InGaAl2P2Sb2 in P2, +1.2% biaxial strain in the (001) plane | PET-OMat-S (machine-learned potential) | E_strained − E_unstrained 1.971 meV per atom | ⟨σ∥⟩ (tension positive) 0.978 GPa
intermetallic Fe2CoPtNi2 in P4mm, no. 99, -0.8% biaxial strain in the (110) plane | HISS (remark: doubtful: it relaxed to a cell whose proportions differ from the given one's by over 8%) | calculated bandgap 0.0 eV
MoVS3Se in P3m1, no. 156 | SCAN+rVV10 | magnetization M 0.2 μ_B/atom
TiV2CN2 in P3m1 | PET-OMat-S (machine-learned potential) | compression modulus 297 GPa
KNaSb2O4 in C2, no. 5 | r2SCAN+D3(BJ)-ATM | direction-averaged optical dielectric constant 3.537 | n∞ (orientational average) 1.881
AgZn2InS4 in I-42m | SevenNet-0 (machine-learned potential) | Hill shear modulus 20.54 GPa | modulus of elasticity (Hill average) 55.28 GPa | elastic stiffness coefficient c11 74.87 GPa | elastic stiffness coefficient c12 50.30 GPa | elastic stiffness coefficient c13 51.52 GPa | elastic stiffness coefficient c33 81.94 GPa
ZnInGaSe2STe in P1 | WC | average volume per atom 26 Å³/atom
spinel In5AgS8 | PET-OMAD-S (machine-learned potential) | maximum zone-centre vibrational frequency of the computational cell 355.9 cm-1
In5NP2As2 in R3m, -2.4% biaxial strain in the (0001) plane, other dimensions held | hybrid DFT (HSE06) | calculated bandgap 0.0 eV
titanium niobium silicide (Ti2NbSi2) in P4/mbm, no. 127, -1.5% uniaxial strain along [110] | hybrid DFT (HSE06) | lowest zone-centre optic mode frequency (negative when imaginary) 122.4 cm-1
Au4In2Sn3BiSb2 in I-42m, no. 121 | DFT (r2SCAN) | a-axis length 6.747 Å | lattice parameter c 13.58 Å | crystallographic density Dx 9.813 g/cm³ | mean nearest-neighbour distance 2.888 Å
intermetallic AgCuZn2 in Pmmn, no. 59 | r2SCAN+SOC | electronic density of states near the Fermi level (within about 0.4 eV) 0.277 states/eV per atom
rhombohedral V2O3, -2% biaxial strain in the (11-20) plane | DFT (PBEsol) | magnetization M 0.4 μ_B/atom
SiSn in P63mc, no. 186, -1.5% biaxial strain in the (0001) plane | hybrid DFT (HSE06) | a-axis length 4.182 Å | lattice parameter c 20.95 Å | crystallographic density Dx 4.609 g/cm³ | mean nearest-neighbour distance 2.575 Å | d_min(Sn–first shell) 2.574 Å | maximum first-shell bond length around tin 2.607 Å
Al5AsSb4 in Imm2, no. 44 | DFT (r2SCAN) | average volume per atom 28 Å³/atom
NiPt2Co in P4/mmm | PET-OMat-S (machine-learned potential) (remark: doubtful: the cell and its end members may not have kept one structure) | formation energy referenced to the Pm-3m phases of Ni3Co and Pt3Co -48.03 meV per atom
Cu2ZnCdV2O8 in C2/m, no. 12, +4.5% biaxial strain in the (001) plane, other dimensions held | PET-OMat-S (machine-learned potential) | E_strained − E_unstrained 27.95 meV per atom | ⟨σ∥⟩ (tension positive) 6.912 GPa
gallium nitride (GaN) | PET-OMAD-S (machine-learned potential) | Hill shear modulus 102.4 GPa | modulus of elasticity (Hill average) 258.8 GPa | elastic stiffness coefficient c11 333.6 GPa | elastic stiffness coefficient c12 130.1 GPa | elastic stiffness coefficient c13 86.35 GPa | elastic stiffness coefficient c33 366.8 GPa [lab value: shear modulus = 123 GPa (isotropic average of measured elastic constants), Young's modulus = 290 GPa, C11 = 390 GPa (298 K), C12 = 145 GPa (wurtzite), C13 = 106 GPa (wurtzite), C33 = 390 GPa (wurtzite, 298 K)]
La2Pd3Ge in R-3m | DFT (r2SCAN) (remark: without LO-TO splitting) | highest-frequency Γ mode without LO–TO splitting 200 cm-1
Cd2Be2S3Se in Amm2, no. 38 | DFT (PBEsol) | shear sound speed (polycrystalline) 2.624 km/s | elastic Debye temperature θD 324.2 K
ZnScSe2 in P4/mmm | MS1 | ΔHf -1.0 eV per atom
magnesium mercury sulfide (MgHg2S3) in Immm, no. 71 | DFT (PBEsol) (remark: without LO-TO splitting) | highest-frequency Γ mode without LO–TO splitting 255 cm-1
indium aluminum gallium telluride (In2AlGaTe4) in C2, no. 5 | DFT (PBEsol) | lowest zone-centre optic mode frequency (negative when imaginary) 29.04 cm-1
vanadium molybdenum boride (VMo2B2) in P4/mbm, no. 127 | HISS+SOC | electronic density of states near the Fermi level (within about 0.2 eV) 0.297 states/eV per atom